1. orthorhombic GaAlN2 [Pmn2_1]: rSCAN volume 10.9 Å³ per atom
2. monoclinic Zr3GeO8 [P2/m]: DFT-PBEsol volume 11.9 Å³ per atom; vs measured: Zr3GeO8 (I-42m): volume 10.91 Å³/atom (diffraction)
3. monoclinic CoNi3HfZrSi4 [P2]: MACE-MPA-0 (machine-learned potential) volume 13.7 Å³ per atom
4. tetragonal Ti4CN [I-4m2]: DFT-PBEsol volume 12.7 Å³ per atom
5. Co4Mn3WP4 [Pm]: MACE-MPA-0 (machine-learned potential) volume 11.4 Å³ per atom
6. orthorhombic Ni6CuIn3Au2 [Pmm2]: DFT-PBEsol volume 15.7 Å³ per atom
7. orthorhombic BiSI (bismuth sulfide iodide) [Pnma]: PET-OMat-S+D3(BJ) (machine-learned potential) (remark: doubtful: it relaxed to a cell whose proportions differ from the given one's by over 8%) volume 29.8 Å³ per atom; vs measured: volume 29.62 Å³/atom (diffraction)
8. C54 titanium disilicide: PET-MAD-S 1.6 (machine-learned potential) volume 13.9 Å³ per atom; vs measured: volume 14.14 Å³/atom (diffraction)
9. tetragonal LaC2 [I4/mmm]: DFT-PBEsol volume 16.5 Å³ per atom; vs measured: volume 16.95 Å³/atom (diffraction)
10. Zn2SeTe [P3m1]: DFT-PBE volume 26.6 Å³ per atom
11. trigonal In2AlP2As [P3m1]: DFT-PBE volume 25.5 Å³ per atom
12. orthorhombic Ga3P2As [Imm2]: DFT-PBEsol volume 20.9 Å³ per atom
13. monoclinic Pt6Si3Ge [C2/m]: PET-OMat-S (machine-learned potential) volume 15.6 Å³ per atom
14. cubic BaSrCaMoO6 [F-43m]: DFT-PBE volume 14.8 Å³ per atom
15. CrB-type YGe: PET-MAD-S 1.6 (machine-learned potential) volume 22.9 Å³ per atom
16. orthorhombic Co2Cu3 [Immm]: MEAM (force field) volume 11.7 Å³ per atom
17. hexagonal Mg4PBr5 [P-62m]: DFT-PBE volume 29.1 Å³ per atom
18. MnP-type CrP [Pnma]: MACE-MPA-0 (machine-learned potential) volume 12.2 Å³ per atom; vs measured: volume 12.47 Å³/atom (diffraction)
19. hexagonal Cd4Ca4As3PCl4 [P-6m2]: DFT-PBE volume 28.9 Å³ per atom
20. orthorhombic In2NCl [Pmn2_1]: SevenNet-l3i5+D3(BJ) (machine-learned potential) (remark: doubtful: it relaxed to a cell whose proportions differ from the given one's by over 8%) volume 23.9 Å³ per atom
21. orthorhombic TiNbGa2 [Pmmm]: rev-vdW-DF2 volume 16.0 Å³ per atom
22. hcp In [P63/mmc]: PET-OMat-S (machine-learned potential) volume 27.8 Å³ per atom; vs measured: In (I4/mmm): volume 25.49 Å³/atom (diffraction)
23. rhombohedral GaAlNP [R3m]: DFT-PBE volume 15.7 Å³ per atom
24. trigonal MgZnSe2 [P3m1]: PET-MAD-S 1.6 (machine-learned potential) volume 24.5 Å³ per atom